* Co-Ni-Cu compound CoNiCu2 (P3m1), -2% isotropic strain within the (0001) plane: DFT (PBE) total magnetic moment per atom 0.5 μ_B/atom
* Pb4SSe3 (P4/mmm), -3% uniaxial strain along [001]: DFT (PBEsol) frequency of the lowest Γ-point optical mode (negative values denote imaginary frequencies) 11.11 1/cm
* SnPbSi4Ge6 (Pm), -3% isotropic strain within the (010) plane: LAK computed E_g (direct) 0.438 eV
* MoTiSe3Te (P21/m), -0.5% strain applied along the [100] axis: rev-vdW-DF2 cell volume per atom 22 Å³/atom
* cubic Laves phase MgZn2, Fd-3m input geometry: MACE-MPA-0 (machine-learned potential) ΔE relative to P63/mmc 10.30 meV atom⁻¹
* Co-Ag-Cu compound Co4AgCu3 (I4/mmm), +0.8% strain applied along the [001] axis: revPBE total magnetic moment per atom 0.9 μ_B/atom
* ScGe2SbSe5 (P3m1), +1.5% strain applied along the [1-100] axis: rev-vdW-DF2 unit-cell edge length a 4.002 Å, c-axis lattice parameter 15.92 Å, mass per unit volume 5.367 g/cm3, mean nearest-neighbour (NN) spacing 2.726 Å, shortest bond length from Ge to its first coordination sphere 2.721 Å, longest Ge–neighbour distance in the first coordination sphere 2.954 Å
* ordered Zn0.5Hg0.5Se0.75Te0.25 (Pm), +2.4% strain applied along the [100] axis: DFT (PBEsol) unit-cell edge length a 7.174 Å, length of lattice vector b 4.176 Å, c-axis lattice parameter 7.220 Å, mass per unit volume 6.881 g/cm3, mean nearest-neighbour (NN) spacing 2.553 Å, shortest bond length from Te to its first coordination sphere 2.639 Å
* MnP-type platinum monogermanide: DFT (PBEsol) formation energy -0.5 eV atom⁻¹; vs lab value: formation enthalpy -0.47 eV per atom (by direct synthesis calorimetry)
* CoIr2 (P-3m1): PET-OMat-S (machine-learned potential) cell volume per atom 13 Å³/atom
* zinc-blende HgSe (F-43m), +2.4% biaxial strain in the (001) plane: DFT (LDA) (remark: doubtful: differences from other cells or methods may come from unequal k-meshes, smearings or other settings; without LO-TO splitting) highest optical phonon frequency at Γ 137 1/cm; vs lab value: unstrained HgSe (F-43m): highest zone-centre phonon 133 cm⁻¹ (90 K, Raman scattering)
* tantalum tungsten molybdenum nitride TaWMoN3 (R3): SevenNet-0 (machine-learned potential) compression modulus 317 GPa
* calcium titanium vanadium oxide Ca2TiVO6 (P4/mmm): hybrid DFT (HSE06) (remark: doubtful) total magnetic moment per atom 0.1 μ_B/atom
* α-quartz silica, -2% isotropic strain within the (0001) plane: HSE06@PBE computed E_g (direct) 7.912 eV; vs lab value: unstrained SiO2 (P42/mnm): optical gap 8.75 eV (single crystal, 290 K, optical absorption threshold)
* scandium yttrium nitride Sc2YN3 (P-3m1): DFT (LDA) cell volume per atom 12 Å³/atom
* tin magnesium oxide Sn5MgO6 (P4mm), under an applied pressure of 8 GPa: PET-MAD-S 1.6+D3(BJ) (machine-learned potential) cell volume per atom 15 Å³/atom